Crystal	Symmetry	Case	Method	Remark	Result	experiment
BiSb₃Se₃Te₃	-	freestanding sheet, in-plane uniaxial ε = +1%, ⊥ shortest lattice translation	DFT (PBEsol)	doubtful	ionization potential 5.5 eV	-
Ga₆AsN₅	P31m	+1.6% biaxial strain parallel to (0001)	DFT (PBE)	-	lattice constant a 5.909 Å; lattice constant c 5.420 Å; density 5.707 g/cm³; mean distance to the nearest neighbour 2.029 Å; shortest distance from N to its first shell of neighbours 1.973 Å; longest distance from N to its first shell of neighbours 2.104 Å	-
WMoSe₄	-	freestanding sheet	PET-OMat-S (machine-learned potential)	-	lowest optical phonon at the zone centre (negative if imaginary) 98.99 cm⁻¹	-
Cs₄WTeO₆	P3	-	DFT-LDA	without LO-TO splitting	highest zone-center phonon 930 cm-1	-
IrWO₅	Amm2	-	r2SCAN meta-GGA	doubtful: it includes the strain energy of another functional's geometry	formation energy -1.5 eV/atom	-
In₂GaSbAs₂	P3m1	-	DFT (PBEsol)	-	volume 28 Å³/atom	-
cesium monosilicide (CsSi)	I4₁/acd	+2.25% biaxial strain parallel to (100)	DFT (PBE)	-	hole mass (harmonic mean over directions) 1.205 m_e	-
fluorite calcium fluoride	-	-	HSE06@PBE	-	theoretical smallest direct gap 9.489 eV	smallest direct gap 12.1 eV (far-UV reflectance)
Mg₂AsI	R3m	-	PET-OMAD-S (machine-learned potential)	without LO-TO splitting	highest zone-center phonon 341 cm-1	-
Ga₃AlO₆	Cm	+1% biaxial strain parallel to (100)	GFN1-xTB (tight binding)	-	energy relative to the unstrained cell 1.096 meV/atom; mean in-plane stress, positive in tension 1.559 GPa	-
SnPt3SSe7	P3m1	-	PBE+D3(BJ)	-	density of states within about 0.4 eV of the Fermi level 0.210 states/eV per atom	-
Hf₂ZrNbSi₄	Pmmm	12 GPa	r2SCAN meta-GGA	-	density of states within about 0.2 eV of the Fermi level 0.437 states/eV per atom	-
Ca3TiCAs2	P-6m2	-	DFT (PBEsol)	doubtful: it includes the strain energy of another functional's geometry	formation energy -0.4 eV/atom	-
AlAsS₂Se₂	P4̄	uniaxial strain ∥ [110]: -1%	HSE06@PBE	-	theoretical smallest direct gap 1.965 eV	-
Ge₆SeTe₅	Cm	-2% biaxial strain parallel to (001)	DFT (PBEsol)	doubtful: the gap is so narrow that the bands may be inverted	hole mass (harmonic mean over directions) 0.136 m_e	-
SnGeTe₂	-	freestanding sheet	rev-vdW-DF2	-	theoretical band gap 0.7 eV	-